First-principles data

HSE06 predicts that Al4GeO8 (C2/m) has a Young's modulus E from the HSE06 hybrid functional of 275 GPa, a G_HSE06 of 109 GPa and a B_0 of 194 GPa.
HSE06 predicts that zabuyelite (Li2CO3) has a Young's modulus E from the HSE06 hybrid functional of 73 GPa, a G of 29 GPa, a B_0 of 58 GPa, a lowest shear modulus over all planes and directions of 11.0 GPa and a minimum linear compressibility normalized by volumetric compressibility (β_min/β_V) of 7.5 %. In experiments on Li2CO3 (C2/c), the bulk modulus is 31.5 GPa (powder, high-pressure neutron diffraction).
HSE06 gives InAlO3 (P63/mmc) a Young's modulus E from the HSE06 hybrid functional of 260 GPa, a G_HSE06 of 100 GPa and a B_0 of 209 GPa.
HSE06 predicts that SrLa2MnAl2O9 (I4/mmm) has a Young's modulus E from the HSE06 hybrid functional of 333 GPa, a G_HSE06 of 136 GPa and a B_0 of 203 GPa.